r2SCAN gives the (010) surface plane of monoclinic CsVCl₆ (cesium vanadium chloride) (C2/m, #12) (10.3 Å thick layer) a computed energy band gap of 1.02 eV.

optB88-vdW gives Heusler Pd₂ScSn (110) (Fm-3m, #225) (6.9 Å thick layer) a computed energy band gap of 0.00 eV. In the lab, bulk Pd2ScSn (Fm-3m) shows a band gap of 0 eV (a metal, no gap).

vdW-DF-cx gives orthorhombic TaNbRu₃ intermetallic (Cmcm, #63) a computed energy band gap of 0.00 eV.

PBEsol predicts that a (100) surface slab of WMoCr intermetallic (roughly 9 angstroms thick, using the ordered phase's crystallographic axes, outermost chromium atoms replaced by vanadium) has a computed energy band gap of 0.00 eV.

HSE06 gives the (110) surface plane of monoclinic Ba₄PtAg₂ intermetallic (C2/m, #12) (9.0 Å thick layer) a computed energy band gap of 0.00 eV.

PBEsol gives the (100) surface of GdPd2Si (Pnma) (3.7 Å film) a computed energy band gap of 0.00 eV.

HSEsol gives the (010) surface of Na3BrI2 (Immm) (9.4 Å film) a computed energy band gap of 4.48 eV.

HSE06 gives the (11-20) surface plane of rhombohedral Pb₂TaRuO₆ (lead tantalum ruthenium oxide) (R-3, #148) (5.6 Å thick layer) a computed energy band gap of 1.85 eV.

HSE12s gives GdFeO3-type O₃VY a computed energy band gap of 3.29 eV. As measured, it has a band gap of 1.5 eV (orthorhombic perovskite, G-type spin and C-type orbital order, single crystal, 10 K, reflectivity with Kramers-Kronig analysis).

MS-PBEl gives monoclinic Ge₂Ni₃Si₂ (Cm, #8) a computed energy band gap of 0.00 eV.

rSCAN predicts that a sheet of SiSe2 (P-4m2) (3 layers) has a computed energy band gap of 1.40 eV. In the lab, bulk SiSe2 (phase not stated) shows a band gap of 2.4 eV.

WC predicts that tetragonal Cs₃FH₂ (I4/mmm, #139) has a computed energy band gap of 2.57 eV.

PBEsol predicts that hexagonal BCLi (11-20) (P6₃/mmc, #194) (4.1 Å thick layer) has a computed energy band gap of 0.30 eV.

PBEsol predicts that orthorhombic ordered Cd₀.₇₅Hg₀.₂₅S (Amm2, #38) has a computed energy band gap of 0.69 eV.

r2SCAN predicts that the (001) surface of OsSbTe (P21/c) (9.2 Å film) has a computed energy band gap of 0.00 eV.

r2SCAN gives tetragonal Br₂Cl₄Rb₂Ti (100) (I4/mmm, #139) (7.1 Å thick layer) a computed energy band gap of 2.26 eV.

HSE06 predicts that Pd2AuZn (P4/mmm) has a computed energy band gap of 0.00 eV.

HSE06 predicts that the (10-10) surface plane of hexagonal Nb₂CuAl₃ intermetallic (P6₃/mmc, #194) (8.8 Å thick layer) has a computed energy band gap of 0.00 eV.

HSE06 gives Sn2MnTe4 (C2/m) a computed energy band gap of 0.00 eV.

LDA predicts that a (001) surface slab of TaPt₂ intermetallic (approximately 10 Å thick) has a computed energy band gap of 0.00 eV.

LDA predicts that monoclinic Ca₂Pd₆Ga intermetallic (C2/m, #12) has a computed energy band gap of 0.00 eV.

r2SCAN predicts that CrMn2C (Cmcm) has a computed energy band gap of 0.00 eV.

HSE06 predicts that cubic Pd₃Al intermetallic (Pm-3m, #221) has a computed energy band gap of 0.00 eV.

vdW-DF2 gives the (100) surface plane of tetragonal MnFe₇ intermetallic (I4/mmm, #139) (7.9 Å thick layer) a computed energy band gap of 0.00 eV.

HSE06 gives rhombohedral Ta₄CoIr₃Ge₄ (tantalum cobalt iridium germanide) (R3m, #160) a computed energy band gap of 0.00 eV.

HISS predicts that orthorhombic Ti₆V₆Mn₂Cu intermetallic (Fmmm, #69) has a computed energy band gap of 0.00 eV.

HSE06 predicts that the (0001) surface plane of hexagonal Mg₃Zr₄ intermetallic (P6₃/m, #176) (9.9 Å thick layer) has a computed energy band gap of 0.00 eV.

LDA gives trigonal As₂BGa (P3m1, #156) (remark: doubtful: the gap is so narrow that the bands may be crossed or inverted) a computed energy band gap of 0.05 eV.

HISS gives cubic AsIrTe (001) (P2₁3, #198) (6.2 Å thick layer) a computed energy band gap of 1.19 eV.

mBEEF gives the (100) surface plane of tetragonal NiTe (nickel telluride) (I4/m, #87) (13.6 Å thick layer) a computed energy band gap of 0.00 eV.

r2SCAN gives tetragonal AsCeORu (101) (P4/nmm, #129) (7.2 Å thick layer) (remark: doubtful: the cell isn't fully relaxed) a computed energy band gap of 0.00 eV.

HSE06 gives the (10-10) surface plane of hexagonal MgScAu₂ intermetallic (P6₃/mmc, #194) (11.8 Å thick layer) a computed energy band gap of 0.00 eV.